## SnPbSTe in R3m
MACE-MPA-0 (machine-learned potential) results
remark: without LO-TO splitting
highest zone-center phonon frequency: 250 cm⁻¹

## monoclinic Mg2Hg2Se3Te in Pm, on the lattice of Cd2Hg2Se3Te
GGA-PBEsol results
remark: doubtful: the gap is so narrow that the bands may be crossed or inverted
calculated smallest direct gap: 0.078 eV

## Y2CdSe4 in P3m1, at 1 GPa
GGA-PBEsol results
volume: 32.0 Å³ per atom

## scheelite-type HfGeO4, at 20 GPa
LAK results
mean electron effective mass: 0.84 electron masses

## rhombohedral calcium lead fluoride CaPbF4 in R-3m, -2% biaxial strain in the (0001) plane
GGA-PBEsol results
strain normal to the (0001) plane: 2.193 %

## hexagonal hafnium carbide HfC in P6_3mc
GGA-PBE results
formation energy: -0.46 eV per atom
experiment: HfC (B1, Fm-3m): formation enthalpy = -230.3 kJ/mol (298 K)

## trigonal scandium aluminum phosphide ScAlP2 in P3m1, at 4 GPa
r²SCAN results
calculated smallest direct gap: 2.074 eV

## tetragonal intermetallic ScAg in P4/nmm
GGA-PBEsol results
density of states within about 0.2 eV of the Fermi level: 1.359 states/eV per atom
mean Fermi velocity: 1.505 10⁵ m/s

## trigonal NbMoSe2Te2 in P3m1
GGA-PBE results
density of states within about 0.2 eV of the Fermi level: 0.577 states/eV per atom

## zinc-blende SiGe in F-43m, +2% uniaxial strain along [111]
PET-OMAD-S (machine-learned potential) results
energy relative to the unstrained cell: 3.903 meV/atom
uniaxial stress, positive in tension: 2.850 GPa

## rhombohedral magnesium indium aluminum oxide MgInAlO4 in R3m
PBE+D3(BJ) results
mean electron effective mass: 0.30 electron masses

## cubic SrTiO3 in Pm-3m, +1.6% uniaxial strain along [110], other dimensions held
GGA-PBEsol results
energy relative to the unstrained cell: 3.022 meV/atom
uniaxial stress, positive in tension: 5.234 GPa

## monoclinic beryllium gallium oxide BeGa2O4 in P2_1/m, +3.6% biaxial strain in the (001) plane, other dimensions held
WC results
energy relative to the unstrained cell: 27.61 meV/atom
mean in-plane stress, positive in tension: 9.900 GPa

## orthorhombic LaTaO4, +3% shear strain between [100] and [010]
r²SCAN results
mean electron effective mass: 1.52 electron masses

## Sn3GeO4 in Cm
r²SCAN results
calculated smallest direct gap: 2.032 eV

## trigonal indium aluminum arsenide In2AlAs3 in P3m1, on the lattice of In2GaAs3
GGA-PBE results
mean distance to the nearest neighbour: 2.581 Å
mean distance from the Al site to its 4 nearest neighbours: 2.552 Å

## RuNiAl2 in P4/mmm, +0.8% biaxial strain in the (001) plane
MACE-MPA-0 (machine-learned potential) results
volume: 13.0 Å³ per atom

## trigonal FeNiAsBr in P3m1
GGA-PBEsol results
lattice constant a: 3.459 Å
lattice constant c: 6.171 Å
density: 6.994 g/cm³
mean distance to the nearest neighbour: 2.431 Å

## CoPd in P4/mmm
GGA-PBEsol results
density of states within about 0.2 eV of the Fermi level: 1.220 states/eV per atom
mean Fermi velocity: 3.223 10⁵ m/s
spin polarisation near the Fermi level: -75.93 %
largest spin moment on one atom: 1.891 μB
experiment: CoPd (phase not stated): ordered moment = 1.97 μB (for Co, neutron diffraction)

## hexagonal intermetallic LaPd5 in P6/mmm
PW91 results
density of states within about 0.2 eV of the Fermi level: 0.855 states/eV per atom

## VGe3 in Pm-3n
LDA results
remark: doubtful
spin polarisation near the Fermi level: -36.71 %

## rhombohedral titanium niobium tin antimonide Ti3Nb3SnSb in R3, on the lattice of Zr3Nb3SnSb
GGA-PBE results
density of states within about 0.2 eV of the Fermi level: 1.573 states/eV per atom

## NbCrCSi in R3m, at 6 GPa
GGA-PBE results
net magnetic moment: 0.16 μB per atom

## NbZr3Si4 in Pmmm
PET-OMat-S (machine-learned potential) results
remark: without LO-TO splitting
highest zone-center phonon frequency: 365 cm⁻¹

## orthorhombic strontium palladium oxide Sr2PdO3 in Immm
PET-OMat-S (machine-learned potential) results
volume: 15.5 Å³ per atom
experiment: volume = 15.10 Å³/atom (diffraction)

## tetragonal BiOCl in P4/nmm, +1% uniaxial strain along [001]
r²SCAN+D4 results
calculated smallest direct gap: 3.475 eV
experiment: unstrained BiOCl (P4/nmm): smallest direct gap = 3.5 eV (298 K, optical absorption)

## orthorhombic intermetallic IrAuRuAl in Pmmm, at 9 GPa
GGA-PBEsol results
lattice constant a: 3.582 Å
lattice constant b: 3.926 Å
lattice constant c: 3.960 Å
density: 15.42 g/cm³
mean distance to the nearest neighbour: 2.657 Å
mean distance from the Ir site to its 12 nearest neighbours: 2.705 Å

## cubic intermetallic ScAg2Cd in Fm-3m
PET-OMAD-S (machine-learned potential) results
volume: 18.4 Å³ per atom

## ZrV2TaSi8 in C222
r²SCAN results
density of states within about 0.4 eV of the Fermi level: 0.335 states/eV per atom

## Y2Sc2InN5 in I4/mmm, +0.5% biaxial strain in the (001) plane
GGA-PBE results
lattice constant a: 3.363 Å
lattice constant c: 23.56 Å
density: 5.640 g/cm³
mean distance to the nearest neighbour: 2.277 Å
shortest distance from In to its first shell of neighbours: 2.378 Å
longest distance from In to its first shell of neighbours: 2.504 Å

## W3Mo in P-1
SCAN results
density of states within about 0.4 eV of the Fermi level: 0.476 states/eV per atom

## trigonal Sb2AlNP2 in P3m1
GGA-PBEsol results
bulk modulus: 62 GPa